Li8Pr7Ge10 (Cmmm): theory against experiment

### Volume
| source | value | notes |
|---|---|---|
| r2SCAN meta-GGA | 20.86 Å³/atom | calculated |
| r2SCAN+rVV10 | 20.66 Å³/atom | calculated |
| experiment | 20.47 Å³/atom | 200 K, diffraction |